Computed values

[PBE] Cr2SiO4 [Fddd], -1.5% uniaxial strain along [001]: atomic volume = 11.3 A^3/atom; vs experimental value: unstrained Cr2SiO4 (Fddd): volume 10.89 Å³/atom (diffraction)
[rev-vdW-DF2] tetragonal Cu₂ZnTiS₄ [I-42m]: atomic volume = 19.0 A^3/atom